First-principles data

We ran PBE on cubic KRu2S6 (No. 227) and found that its crystallographic density Dx is 3.466 g/cc, its ⟨dNN⟩ is 2.455 angstrom, its lattice constant a is 11.84 angstrom and its ⟨dNN⟩ (Ru site, 6-fold coordination) is 2.337 angstrom. We ran PBEsol on AlGa2N3 (Imm2) (+1% biaxial strain in the (001) plane) and found that its lattice constant a is 3.185 angstrom, its lattice constant b is 9.553 angstrom, its c lattice constant is 4.403 angstrom, its crystallographic density Dx is 5.167 g/cc, its ⟨dNN⟩ is 1.915 angstrom and its smallest first-neighbour distance of gallium is 1.952 angstrom. When Ti2Ru3Al3 (P-4m2) (+1.6% biaxial strain in the (100) plane, other dimensions held) is calculated with r²SCAN, the density of states within about 0.2 eV of the Fermi energy is 0.466 states/eV per atom. When hexagonal NbCo (No. 187) is calculated with PBEsol, the crystallographic density Dx is 9.078 g/cc, the ⟨dNN⟩ is 2.640 angstrom, the lattice constant a is 2.761 angstrom, the c lattice constant is 4.208 angstrom and the ⟨dNN⟩ (Nb site, 6-fold coordination) is 2.640 angstrom. When Hg4SSe2Te (Pm) is calculated with PET-MAD-S 1.6 (machine-learned potential) (remark: without LO-TO splitting), the highest phonon wavenumber at q = 0 (without LO–TO splitting) is 239 1/cm. When monoclinic Ga2GeSiO7 (No. 8) is calculated with PBEsol, the CBM effective mass is 0.32 m0. When InS (Pnnm) is measured, the density is 5.18 g/cm³. We ran r²SCAN on cubic InS (No. 216) and found that its crystallographic density Dx is 3.998 g/cc, its ⟨dNN⟩ is 2.706 angstrom, its lattice constant a is 6.249 angstrom and its shortest In–X distance (X any atom) is 2.706 angstrom. In experiments on unstrained BaZnOS (Cmcm), the optical gap is 3.9 eV (give or take 0.3, at an unstated temperature, by diffuse-reflectance spectroscopy). When orthorhombic BaZnOS (No. 63) (+2.4% biaxial strain in the (100) plane) is calculated with PBE0@PBE, the calculated energy band gap is 4.31 eV. When Ba2PbSnO6 (P4/mmm) is calculated with PBEsol, the mean atomic volume is 14.9 A^3/atom. Experiment gives GaSb (F-43m) a formation enthalpy of -41.9 kJ/mol. When zinc-blende GaSb (No. 216) is calculated with PBEsol, the formation energy per atom is -0.12 eV/atom. We ran PBEsol on hexagonal BaY2Zr (No. 187) (-0.5% uniaxial strain along [1-100]) and found that its lattice constant a is 3.519 angstrom, its c lattice constant is 11.81 angstrom, its crystallographic density Dx is 5.308 g/cc, its ⟨dNN⟩ is 3.324 angstrom, its smallest first-neighbour distance of barium is 3.519 angstrom and its longest Ba–X distance (X = first-shell neighbor) is 3.928 angstrom. Measurements on SiS2 (Ibam) find a formation enthalpy of -250.6 kJ/mol, or -0.8658 eV/atom (298 K). We ran PBE+D3(BJ) on SiS2 (Pa-3) and found that its formation energy per atom is -0.35 eV/atom. When rhombohedral BiGaN2 (No. 166) is calculated with PBEsol, the mean atomic volume is 12.9 A^3/atom. We ran rigid-ion Morse (force field) on monoclinic ordered Mg0.25Zn0.75O (No. 6) (+1.5% biaxial strain in the (010) plane, other dimensions held) and found that its strain energy is 5.123 meV atom⁻¹ and its average of the two in-plane principal stresses (tension taken as positive) is 4.499 GPa. When hexagonal ordered MgCl1.5Br0.5 (No. 187) is calculated with PBE, the lowest zone-centre optic mode frequency (negative when imaginary) is 47.60 1/cm and the average high-frequency dielectric constant is 2.804. We ran SevenNet-0 (machine-learned potential) on CaSrTi2O6 (Fm-3m) and found that its polycrystalline P-wave velocity is 8.297 km/s, its transverse wave speed cT in a polycrystalline solid is 4.736 km/s and its Debye temperature from elastic wave velocities is 684.0 K. When BaCaFeH6 (F-43m) is calculated with PBEsol (remark: doubtful), the direction-averaged hole mass mh (harmonic mean) is 6.715 m0. We ran RPBE on perovskite CsCdF3 (-2% uniaxial strain along [110]) and found that its calculated energy band gap is 3.58 eV. In the lab, unstrained RbZnF3 (Pm-3m) shows a refractive index of 1.508 (powder, at 589 nm, grain immersion). We ran PBE on cubic RbZnF3 (+1.5% biaxial strain in the (111) plane) and found that its lowest zone-centre optic mode frequency (negative when imaginary) is 103.3 1/cm, its average high-frequency dielectric constant is 2.498, its mean long-wavelength refractive index is 1.580 and its ne − no is -0.004. When cubic BaSnZrTiO6 (No. 216) is calculated with LDA, the direction-averaged hole mass mh (harmonic mean) is 0.819 m0. When Mn2SbCl (P-6m2) is calculated with HSE06, the net magnetic moment μ is 0.00 μB per atom. When cubic TiRuAl2 (No. 225) (at 4.5 GPa) is calculated with r²SCAN (remark: doubtful), the net magnetic moment μ is 0.14 μB per atom. When orthorhombic Ir2NiCuAl4 (No. 65) (+1.2% uniaxial strain along [010]) is calculated with PBEsol, the density of states within about 0.2 eV of the Fermi energy is 0.318 states/eV per atom, the strain energy is 0.756 meV atom⁻¹ and the uniaxial stress σ (positive in tension) is 1.405 GPa. We ran PET-OMAD-S (machine-learned potential) on monoclinic ordered In0.5Ga0.5P0.5Sb0.5 (No. 6) and found that its formation energy per atom is -0.14 eV/atom.